Computed values

Crystal & Symmetry & Case & Method & Remark & Result & expt. \\
\hline
KPO₂H₂ & C2/c, No. 15 & Ge_P, 1 in 4 & HSE06 & - & computed widest DOS gap near the Fermi level EF 5.138 eV; computed occupied-unoccupied gap 0.875 eV; cell spin magnetic moment 1 Bohr magnetons; largest local magnetic moment (spin contribution) 0.320 Bohr magnetons & - \\
MnCoGa & I4mm & (110) surface, 8.3 Å film & HSEsol & doubtful: the run may have ended in a false, metastable or unconverged electronic or spin state & net magnetic moment μ 1.67 μB/atom & - \\
Y₄As₃Te & P6₃/mmc, No. 194 & Se_Te, 1 in 6 & HSE06 & - & DOS near EF (about ±0.4 eV) 0.215 states/eV per atom & - \\
2H beta-CuCNS & - & Rh_Cu, 5.56% Rh & DD-r²SCANH & - & computed occupied-unoccupied gap 2.550 eV; cell spin magnetic moment 2 Bohr magnetons; largest local magnetic moment (spin contribution) 1.377 Bohr magnetons & - \\
ordered In₀.₆₂₅Al₀.₃₇₅As & Cm, No. 8 & - & HSE06 & - & computed widest DOS gap near the Fermi level EF 1.147 eV; computed occupied-unoccupied gap 1.147 eV & - \\
SbPS₄ & C222₁, No. 20 & - & HISS+SOC & - & computed widest DOS gap near the Fermi level EF 2.986 eV; computed occupied-unoccupied gap 2.986 eV & - \\
Sc3Pt3CuGe2 & P31m & - & PBEsol & - & DOS near EF (about ±0.4 eV) 0.527 states/eV per atom & - \\
indium gallium aluminum phosphide (InGaAl₄P₆) & P3m1, No. 156 & neutral V_Al (site 2 of 4), 36-atom cell & r²SCAN & - & cell spin magnetic moment 2.996 Bohr magnetons; largest local magnetic moment (spin contribution) 0.396 Bohr magnetons & - \\
Ag-Cu compound AgCu₇ & I4/mmm, No. 139 & (100) surface, 3.7 Å film & HSE06 & doubtful: it includes the strain energy of another functional's geometry & surface formation energy 1.26 J/m^2 & - \\
WReSSe₃ & Pmn2₁, No. 31 & atomically thin sheet, 1 layer & HSE06+D3(BJ) & - & computed energy band gap 0.00 eV & - \\
Pd8Au & I4/mmm & (100) surface, 12.4 Å film & HSEsol & - & work function 4.84 eV & - \\
Sc-Co-Sn compound Sc₅Co₄Sn & P4/mmm, No. 123 & - & r²SCAN & doubtful: it relaxed to a cell whose proportions differ from the given one's by over 8% & formation energy -0.39 eV per atom & - \\
NaYTl2Cl6 & R-3 & (11-20) surface, 11.3 Å film & LAK & - & conduction band minimum below the vacuum level 3.08 eV & - \\
B-Gd₂O₃ & - & Lu_Gd (site 1 of 3), 1 in 12 & DD-PBE0 & - & computed widest DOS gap near the Fermi level EF 5.487 eV; computed occupied-unoccupied gap 5.487 eV; cell spin magnetic moment 77 Bohr magnetons; largest local magnetic moment (spin contribution) 6.918 Bohr magnetons & Gd2O3 (C2/m): optical gap 5.1 eV (roughly, at an unstated temperature, by electron energy-loss spectroscopy, on a thinned polycrystal) \\
TlCdZrF7 & Cmcm & Zn substituting for Cd, 1 in 4 & HSE06 & - & substitution energy -0.15 eV & - \\
strontium nickel ruthenium germanide (Sr₂NiRu₃Ge₄) & C222, No. 21 & - & HSEsol & - & DOS near EF (about ±0.4 eV) 0.355 states/eV per atom & - \\
silver telluride (Ag₂Te₃) & Immm, No. 71 & (001) surface, 5.0 Å film & HSE06 & doubtful: it includes the strain energy of another functional's geometry & surface formation energy 0.30 J/m^2 & - \\
Rb₂In₂As₂O(010) surface & C2/m, No. 12 & 6.4 Å film & HSE06 & - & VBM depth below vacuum 4.35 eV & - \\
titanium tungsten carbide (Ti₄W₄C₅) & R3m, No. 160 & Zr_Ti (3-fold site), 1 in 8 & PET-MAD-S 1.6 (machine-learned potential) & - & substitution energy 0.54 eV & - \\
MgCdSSe & Cm & (010) surface, 8.3 Å film & PBEsol & - & conduction band minimum below the vacuum level 3.92 eV & - \\
W-Mo-Al compound WMo₄Al & P1̄, No. 2 & - & r²SCAN & - & DOS near EF (about ±0.4 eV) 0.539 states/eV per atom; VRH shear modulus G 116.6 GPa; E_Hill 301.5 GPa; polycrystalline Poisson's ratio ν (Hill average) 0.293; polycrystalline longitudinal sound velocity 6.126 km/s; transverse wave speed cT in a polycrystalline solid 3.314 km/s & - \\
alpha-NiMoO₄ & - & Al_Ni (site 1 of 2), 1 in 4 & r²SCAN & doubtful & substitution energy -3.65 eV & - \\
ruthenium silicide (Ru₂Si) & C2/m, No. 12 & (001) surface, 21.7 Å film & r²SCAN & - & computed energy band gap 0.00 eV & - \\
titanium boride (Ti₅B₆) & Cmmm, No. 65 & Hf_Ti (site 3 of 3), 1 in 20 & HSE06 & - & DOS near EF (about ±0.4 eV) 0.303 states/eV per atom & - \\
Sr-Ni-Pt compound Sr₆NiPt & P312, No. 149 & - & r²SCAN & - & computed energy band gap 0.00 eV & - \\
ScBiSe3 & R3m & Ti substituting for Sc, 14.3% Ti & vdW-DF-cx & - & cell spin magnetic moment 0.999 Bohr magnetons; largest local magnetic moment (spin contribution) 0.771 Bohr magnetons & - \\
ordered Sn₀.₅Ge₀.₁₂₅Si₀.₃₇₅ & R3m, No. 160 & neutral V_Si (next to 3 Si and 1 Sn), 32-atom cell & PBEsol & - & average outward displacement of the defect's nearest neighbors -0.474 Å; maximum host-atom displacement 2.006 Å & - \\
strontium beryllium phosphide (Sr₂BeP₂) & Cmc2₁, No. 36 & (100) surface, 7.9 Å film & HSE06 & doubtful: it includes the strain energy of another functional's geometry & surface formation energy 0.92 J/m^2 & - \\
ZrVSe4 & P2/m & - & rVV10+SOC & - & DOS near EF (about ±0.2 eV) 0.543 states/eV per atom; largest local magnetic moment (spin contribution) 1.262 Bohr magnetons; maximum absolute local orbital moment 0.028 Bohr magnetons & - \\
Rb₂NaAsF₆ & Fm3̄m, No. 225 & - & HSE06 & - & computed widest DOS gap near the Fermi level EF 5.974 eV; computed occupied-unoccupied gap 5.974 eV & - \\
strontium iron phosphide (SrFe₂P₄) & I4/mmm, No. 139 & As_P, 1 in 16 & PBEsol & - & substitution energy 0.77 eV & - \\
titanium ruthenium antimonide (Ti₅Ru₆Sb) & Immm, No. 71 & neutral V_Ru (next to 6 Ru, 2 Sb and 6 Ti), 24-atom cell & HISS & doubtful: the average over energy may be far from the value at the Fermi level itself, and can even change the other way & DOS near EF (about ±0.4 eV) 0.044 states/eV per atom & - \\